Calculated properties

Within DFT-r2SCAN, HgLi₂SiSSe₃ (#1) (P1 site ordering, fraction of unlike pairs = 67%) is found to have an atomic volume of 23.5 Å3/atom. C22H10Cl4N2 (P-1) (at 4 GPa) was studied in rVV10, where its atomic volume equals 10.2 Å3/atom. Measurements on C22H10Cl4N2 (P-1) at ambient pressure find a volume of 12.57 Å³/atom (174 K, diffraction). Within DFT-PBEsol, MgLa₂BaS₅ (#140) ([110] axis strained uniaxially by +2%) is found to have an atomic volume of 24.2 Å3/atom. C₁₆H₄F₆P₂S₂ (#2) was studied in HSE06+D3, where its atomic volume equals 12.8 Å3/atom. Within DFT-r2SCAN, K3BiAs6Se12 (P-3) (+1% uniaxial strain along [1-100]) is found to have an atomic volume of 30.2 Å3/atom. Within EAM (force field), Cu₃Ni₄Co (#10) (biaxial ε∥ = +1%, (001) plane) is found to have an atomic volume of 11.5 Å3/atom. Within MACE-MPA-0 (machine-learned potential), Os₂YGe₂ (#139) is found to have an atomic volume of 18.2 Å3/atom. AgF₂ (#64) was studied in DFT (LDA), where its atomic volume equals 13.0 Å3/atom. Experiment gives AgF2 (Pbca) a volume of 13.59 Å³/atom (diffraction).